| Crystal | Space group | System | Functional | Remark | Result | experimental value |
|---|---|---|---|---|---|---|
| tausonite (STO) | - | - | r2SCANh | - | isotropic shear modulus 127 GPa; isotropic Young's modulus 313 GPa; isotropic Poisson's ratio 0.234; elastic constant C11 364 GPa; elastic constant C12 112 GPa; elastic constant C13 112 GPa | shear modulus = 116.8 GPa, Young's modulus = 285 GPa, Poisson's ratio = 0.237, C11 = 322 GPa (cubic perovskite, resonant ultrasound spectroscopy), C12 = 103 GPa (cubic perovskite, 298 K) |
| potassium hexaboride | Pm-3m, no. 221 | - | r2SCAN-L | - | energy of formation -0.10 eV per atom | - |
| lithium trivanadate | P21/m, no. 11 | - | SCAN | - | lattice constant a 6.658 Å; lattice constant b 3.542 Å; lattice constant c 11.699 Å; cell angle β 104.58 degrees | - |
| cobalt triphosphide | Im-3, no. 204 | - | PBE+D3 | - | elastic constant C33 339 GPa; elastic constant C44 117 GPa; elastic constant C66 117 GPa | - |
| HgYCsSe3 | Cmcm, no. 63 | - | DFT-HSE06 | - | lattice constant a 4.275 Å; lattice constant b 16.275 Å; lattice constant c 11.101 Å | a = 4.223, b = 15.839, c = 10.997 Å (153 K, diffraction, on the paper's own axes) |
| D88 pentatitanium trisilicide | - | - | BEEF-vdW | - | energy of formation -0.76 eV per atom | formation enthalpy = -0.75 eV/atom (298 K) |
| perite (BiPbO2Cl) | - | - | revTPSS | - | calculated band gap 2.06 eV | optical gap = 2.45 eV (at an unstated temperature, by diffuse reflectance, on a powder) |
| zirconium dodecaboride | Fm-3m, no. 225 | - | RPBE | - | volume 7.9 Å³ per atom | volume = 7.82 Å³/atom (293 K, diffraction) |
| hexagonal yttrium disilicide | - | - | HSE06+D3 | - | lattice constant a 3.984 Å; lattice constant c 3.913 Å | a = 3.83, c = 4.14 Å (diffraction) |
| YAG (Y3Al5O12) | Ia-3d | - | DFT-r2SCAN | - | longitudinal speed of sound 8.64 km/s; transverse speed of sound 5.00 km/s; Debye temperature 747 K | longitudinal speed of sound = 8.56 km/s (garnet), transverse speed of sound = 4.94 km/s (garnet, 298 K, zero-pressure intercept of fit to high-pressure data, sideband fluorescence), Debye temperature = 750 K (single crystal) |
| D023 hafnium trialuminide | - | - | DFT (LDA) | - | lattice constant a 3.929 Å; lattice constant c 16.893 Å | a = 3.989, c = 17.156 Å (ZrAl3 type) |
| orthorhombic LaScO3 | Pnma | - | r2SCAN+D4 | - | lattice constant a 5.779 Å; lattice constant b 8.076 Å; lattice constant c 5.667 Å | a = 5.791, b = 8.095, c = 5.68 Å (diffraction, on the paper's own axes) |
| D03-ordered triiron aluminide | - | - | vdW-DF2 | - | spin moment of Fe 2.40 μB | ordered moment = 2.14 μB (ordered bcc, for Fe, Fe site with eight Fe neighbours) |
| alpha-magnesium hydride | P42/mnm, no. 136 | at the r2SCAN geometry | an optimally tuned hybrid | - | calculated band gap 6.31 eV | - |
| manganese bromide | P-3m1, no. 164 | - | revPBE+D3 | D3 may have made this false | energy of formation -0.92 eV per atom | formation enthalpy = -91 kcal/mol (298 K) |
| cotunnite-type CaH2 | Pnma | - | DFT (LDA) | - | calculated band gap 2.74 eV | - |
| α-quartz-type gallium arsenate | P3121, no. 152 | - | r2SCANh | - | energy of formation -1.67 eV per atom | formation enthalpy = -240.6 kcal/mol (298 K) |
| Ruddlesden–Popper Sr3Ti2O7 | I4/mmm | - | HSE06+D3 | - | lattice constant a 3.856 Å; lattice constant c 20.083 Å | a = 3.899, c = 20.308 Å (Ruddlesden-Popper n=2) |
| enargite-type copper thiophosphate | - | - | DFT-PBE | - | volume 17.6 Å³ per atom | volume = 17.52 Å³/atom (diffraction) |
| cubic perovskite barium zirconate | - | at the r2SCAN geometry | QSGW with the vertex | - | calculated band gap 5.88 eV | band gap = 5.02 eV (powder, diffuse reflectance) |
| Lu7CsS11 | Cmce, no. 64 | - | vdW-DF-cx | - | energy of formation -2.09 eV per atom | - |
| monoclinic potassium hexafluoroyttrate | - | - | r2SCAN0 | - | highest phonon at Γ with LO-TO splitting 480 cm⁻¹ | - |
| Cs2ZnGe3S8 | P21/c | - | DFT-PBEsol | - | calculated band gap 2.05 eV | Cs2ZnGe3S8 (phase not stated): band gap = 3.32 eV |
| bcc chromium | - | - | revPBE | - | longitudinal speed of sound 6.63 km/s; transverse speed of sound 4.14 km/s; Debye temperature 585 K | longitudinal speed of sound = 6.61 km/s (at 293 K), transverse speed of sound = 4.03 km/s (isotropic), Debye temperature = 630 K (bcc) |